Simulation summary

When Cu<sub>2</sub>GeSe<sub>3</sub> [Cm] (on the lattice of Cu2GeS3) is calculated with PBEsol, the mean distance to the nearest neighbour is 2.302 Å and the mean distance from the Se site to its 4 nearest neighbours is 2.399 Å.
When scheelite ScVO<sub>4</sub> is calculated with PBEsol, the volume is 10.3 Å³ per atom. When ScVO4 (I41/amd) is measured, the volume is 11.79 Å³/atom (296 K, diffraction).
When KNbO3 [Pm-3m] (+0.5% uniaxial strain along [001]) is calculated with r2SCAN, the volume is 12.8 Å³ per atom. Experiment gives unstrained KNbO3 (P4mm) a volume of 12.98 Å³/atom (diffraction).
When KAg<sub>3</sub>ZrSe<sub>2</sub>S<sub>2</sub> [Cmm2] (+3% biaxial strain in the (001) plane, other dimensions held) is calculated with PBEsol, the mean electron effective mass is 0.28 electron masses.
We ran PBEsol on OsSn<sub>2</sub> [I4/mcm] (+1.5% uniaxial strain along [100]) and found that its calculated band gap is 0.00 eV.
We ran r2SCAN on RhPd7 [Fm-3m] and found that its calculated band gap is 0.00 eV.
When Bi<sub>2</sub>O<sub>2</sub>Se [I4/mmm] (+1.5% uniaxial strain along [100], other dimensions held) is calculated with r2SCAN0, the calculated smallest direct gap is 2.931 eV, the energy relative to the unstrained cell is 2.260 meV/atom and the uniaxial stress, positive in tension is 2.642 GPa.
When NbWRh6 [P-3m1] is calculated with PBEsol, the density is 13.23 g/cm³, the mean distance to the nearest neighbour is 2.666 Å, the lattice constant a is 5.452 Å, the lattice constant c is 8.718 Å and the mean distance from the Rh site to its 12 nearest neighbours is 2.706 Å.
We ran AM05 on CaBiSe<sub>2</sub>Br [C2/m] (+1.5% biaxial strain in the (001) plane, other dimensions held) and found that its calculated band gap is 1.43 eV.
We ran PET-OMAD-S (machine-learned potential) on LaRu4Sb12 [Im-3] (+1.5% uniaxial strain along [001], other dimensions held) and found that its energy relative to the unstrained cell is 2.858 meV/atom and its uniaxial stress, positive in tension is 2.563 GPa.
We ran PBEsol on MgAg<sub>2</sub>TeSe<sub>4</sub> [Imma] (Imma order with 62% unlike pairs) and found that its volume is 21.6 Å³ per atom.
We ran HSE06 on AlTaNi<sub>2</sub> [P4/mmm] and found that its volume is 12.8 Å³ per atom.
We ran HSE06 on FeCoPd6 [P4/mmm] (at 5 GPa) and found that its calculated band gap is 0.00 eV.
When HfTi4N5 [Immm] (+0.5% uniaxial strain along [010]) is calculated with PBEsol, the density of states within about 0.2 eV of the Fermi level is 0.396 states/eV per atom, the energy relative to the unstrained cell is 0.465 meV/atom and the uniaxial stress, positive in tension is 2.923 GPa.
When C<sub>2</sub>I<sub>4</sub>O<sub>2</sub>Pt<sub>2</sub> [C2/c] (at 2 GPa) is calculated with r2SCAN+D3(BJ), the lattice constant a is 10.18 Å, the lattice constant b is 8.523 Å, the lattice constant c is 12.44 Å, the density is 6.285 g/cm³, the mean distance to the nearest neighbour is 1.875 Å and the shortest distance from I to its first shell of neighbours is 2.620 Å.
We ran PBEsol on Cu<sub>2</sub>FeAlO<sub>4</sub> [P-3m1] (+3% biaxial strain in the (10-10) plane) (remark: doubtful) and found that its energy relative to the unstrained cell is 20.35 meV/atom.
When Sr2LiAuO4 [P4/mmm] is calculated with SevenNet-l3i5 (machine-learned potential), the lowest optical phonon at the zone centre (negative if imaginary) is 80.52 cm⁻¹.
We ran optPBE-vdW on Y<sub>3</sub>MnAl<sub>3</sub>Pb<sub>2</sub> [P-62m] and found that its volume is 22.8 Å³ per atom.
When TiNi<sub>6</sub>Ge [P4/mmm] is calculated with PBEsol (remark: without LO-TO splitting), the highest zone-center phonon frequency is 293 cm⁻¹.
When Rh<sub>2</sub>GeAs [Pmc2<sub>1</sub>] is calculated with HSE06, the formation energy is -0.80 eV per atom.
When In2Si2O7 [C2/m] (+1.6% uniaxial strain along [001]) is calculated with r2SCAN, the energy relative to the unstrained cell is 1.370 meV/atom and the uniaxial stress, positive in tension is 2.492 GPa.
When LiZnGe [P6<sub>3</sub>/mmc] is calculated with PET-OMAD-S (machine-learned potential), the bulk modulus is 58 GPa.
We ran HSE12s on Nb<sub>3</sub>Mn<sub>5</sub>Co<sub>3</sub>Zn [P3m1] and found that its calculated band gap is 0.00 eV.
We ran RPA@r2SCAN on SrZrSb2 [R-3m] and found that its formation energy is -0.95 eV per atom.
When Pb<sub>2</sub>Sc<sub>2</sub>O<sub>5</sub> [P4/mmm] is calculated with r2SCAN, the hole mass (harmonic mean over directions) is 0.677 m_e.
When ScFeC<sub>2</sub> [Amm2] is calculated with PBEsol (remark: doubtful), the net magnetic moment is 0.23 μB per atom.
We ran MACE-MPA-0+D3(BJ) (machine-learned potential) on KGaC<sub>2</sub>O<sub>6</sub> [R-3] and found that its bulk modulus is 60 GPa.
We ran HSE06 on NbCo<sub>3</sub>Si<sub>4</sub> [R3] and found that its density of states within about 0.2 eV of the Fermi level is 0.494 states/eV per atom.
When Hf2ZrNi4As4 [I-42m] (on the lattice of Hf2ZrNi4Sb4) is calculated with HISS, the calculated smallest direct gap is 1.244 eV and the hole mass (harmonic mean over directions) is 0.262 m_e.
When Cs<sub>3</sub>MoO<sub>8</sub> [I-42m] is calculated with BLYP, the calculated band gap is 1.19 eV.
We ran r2SCAN on Zr<sub>2</sub>IrNiGe<sub>4</sub> [Pm] (+3% uniaxial strain along [001]) and found that its lattice constant a is 5.790 Å, its lattice constant b is 3.702 Å, its lattice constant c is 6.493 Å, its density is 8.635 g/cm³, its mean distance to the nearest neighbour is 2.511 Å and its shortest distance from Ni to its first shell of neighbours is 2.419 Å.
We ran HSE06 on CaCoS<sub>2</sub>O<sub>8</sub> [C2/m] (-0.5% uniaxial strain along [100]) and found that its lattice constant a is 8.045 Å, its lattice constant b is 5.232 Å, its lattice constant c is 7.127 Å, its density is 3.226 g/cm³, its mean distance to the nearest neighbour is 1.581 Å and its shortest distance from O to its first shell of neighbours is 1.446 Å.